First-principles data

Q: What does PBEsol give for Cd2In2O5 in R3m (remark: doubtful: the gap is so narrow that the bands may be crossed or inverted)?
A: The calculated minimum direct band gap is 0.125 eV.

Task: estimate the PBEsol result for Rb3KI4 in Cmmm.
Answer: calculated minimum direct band gap 3.799 eV

Task: estimate the HSE06 result for CsNaLiTaS₄ in I-4, tetragonal.
Answer: calculated minimum direct band gap 3.585 eV

Q: What does HSE06 give for Sc₂In₂BN₅ in R3m, rhombohedral?
A: The calculated minimum direct band gap is 2.768 eV.

Task: estimate the TASK result for ordered Mg₀.₄Zn₀.₆S₀.₈Se₀.₂ in R3m, rhombohedral (at the lattice parameters of Mg₂Cd₃S₄Se).
Answer: calculated minimum direct band gap 2.913 eV

Task: estimate the HSE06 result for CsGaGeSeS₃ in P1, triclinic.
Answer: calculated minimum direct band gap 2.626 eV

Task: estimate the LDA result for Rb₂KTlBr₄ in P2/m, monoclinic (at the lattice parameters of Rb₂KTlI₄).
Answer: calculated minimum direct band gap 3.482 eV

Q: What does GW (G₀W₀@r2SCAN) give for chalcopyrite-type ZGP?
A: The calculated minimum direct band gap is 1.973 eV.
In experiments on it, the smallest direct gap is 2.34 eV (chalcopyrite, 298 K, at Gamma).

Q: What does SCAN give for IrSF in P3m1, trigonal (pressure: 6 GPa)?
A: The calculated minimum direct band gap is 2.353 eV.

Q: What does r2SCAN give for CaOF in C2/m, monoclinic?
A: The calculated minimum direct band gap is 4.601 eV.

Task: estimate the LC-ωPBE result for Na₂ThAs₂ in P-3m1, trigonal ((11-20) in-plane biaxial strain of -1.2%).
Answer: calculated minimum direct band gap 6.489 eV, strain-induced change in total energy 2.442 meV per atom and mean in-plane stress (negative in compression) -1.291 GPa

Task: estimate the HSE06+D3 result for Hf₂TiS₆ in P-3m1, trigonal ((0001) in-plane biaxial strain of -1%).
Answer: calculated minimum direct band gap 1.357 eV, strain-induced change in total energy 2.639 meV per atom and mean in-plane stress (negative in compression) -1.776 GPa

Q: What does HISS give for InBAl₆N₈ in P3m1, trigonal?
A: The calculated minimum direct band gap is 3.048 eV.

Q: What does HISS give for InGaSSe₂ in Cc, monoclinic (biaxially strained by -1.5% in the (010) plane, cell otherwise fixed)?
A: The calculated minimum direct band gap is 2.546 eV.

Task: estimate the PBEsol result for MgAu₂Se₄ in I4₁/a, tetragonal.
Answer: calculated minimum direct band gap 0.550 eV

Q: What does r2SCANh give for tin(II) sulfide in Cmc2₁, orthorhombic ((001) in-plane biaxial strain of -1.5%)?
A: The calculated minimum direct band gap is 1.809 eV.
As measured, unstrained SnS (alpha-SnS, orthorhombic Pnma) has a smallest direct gap of 1.3 eV (single crystal, 300 K, spectroscopic ellipsometry).

Task: estimate the evGW@r2SCAN result for Cs₂Cd₂SSe₂ in C2/m, monoclinic.
Answer: calculated minimum direct band gap 3.025 eV

Task: estimate the HSE06 result for Au2Ga2Te3Se in C2 (-3.6% biaxial strain in the (001) plane, other dimensions held).
Answer: calculated minimum direct band gap 0.526 eV

Q: What does HSE06 give for PbTe in P63/mmc (-2.4% biaxial strain in the (11-20) plane) (remark: doubtful: the gap is so narrow that the bands may be crossed or inverted)?
A: The calculated minimum direct band gap is 0.324 eV.
Experiment gives unstrained PbTe (rocksalt, Fm-3m) a smallest direct gap of 0.32 eV (300 K).

Task: estimate the SCAN0 result for NaAgGe₂H₆ in Pm, monoclinic.
Answer: calculated minimum direct band gap 3.677 eV

Task: estimate the HSE06+D3(BJ) result for HfPt₃S₈ in P-3m1, trigonal ((0001) in-plane biaxial strain of -3%).
Answer: calculated minimum direct band gap 1.662 eV, strain-induced change in total energy 25.23 meV per atom and mean in-plane stress (negative in compression) -7.404 GPa

Q: What does HSE06 give for ordered BaPdTe₀.₇₅Se₀.₂₅ in Imm2, orthorhombic ((010) in-plane biaxial strain of +3%)?
A: The calculated minimum direct band gap is 0.548 eV, the strain-induced change in total energy is 20.30 meV per atom and the mean in-plane stress (negative in compression) is 3.610 GPa.

Task: estimate the MS0 result for ordered BaSe₀.₅Te₀.₅ in P4/mmm, tetragonal.
Answer: calculated minimum direct band gap 2.239 eV

Task: estimate the TPSSh result for NaMgP in P-6m2.
Answer: calculated minimum direct band gap 1.520 eV

Task: estimate the PBEsol+U result for Cu2InGaTe4 in I-4 (+0.75% biaxial strain in the (110) plane).
Answer: calculated minimum direct band gap 0.373 eV
Experiment gives Cu2InGaTe4 (alloy, I-42d) a band gap of 1.27 eV (film, optical absorption).

Task: estimate the r2SCAN result for SrSnF₆ in R-3m, rhombohedral.
Answer: calculated minimum direct band gap 5.813 eV

Task: estimate the HISS result for MgBi₄O₈ in P-1, triclinic ((001) in-plane biaxial strain of -2%).
Answer: calculated minimum direct band gap 2.876 eV, strain-induced change in total energy 7.225 meV per atom and mean in-plane stress (negative in compression) -3.973 GPa

Task: estimate the r2SCAN result for SrCaSb in I4/mmm, tetragonal (pressure: 4 GPa) (remark: doubtful: the gap is so narrow that the bands may be crossed or inverted).
Answer: calculated minimum direct band gap 0.214 eV

Task: estimate the r2SCANh result for ordered InAs₀.₈₇₅Sb₀.₁₂₅ in P-4m2, tetragonal.
Answer: calculated minimum direct band gap 0.368 eV

Q: What does HSE06 give for marcasite-type iron diselenide?
A: The calculated minimum direct band gap is 2.225 eV.

Task: estimate the HSE06 result for MgSnZn₂O₄ in Pmm2, orthorhombic.
Answer: calculated minimum direct band gap 2.225 eV

Task: estimate the TPSS result for InGa₂P₃ in I-4m2, tetragonal ((001) in-plane biaxial strain of -3%).
Answer: calculated minimum direct band gap 1.432 eV